crystal & symmetry & measured & functional & volume per atom [Å³/atom] \\
\hline
Ti$_2$LiCO$_2$ & P$\bar{3}$m1 & - & DFT (r2SCAN) & 9.4 \\
alpha-Y2Si2O7 & P-1 & volume 11.89 Å³/atom (diffraction) & DFT (r2SCAN) & 11.9 \\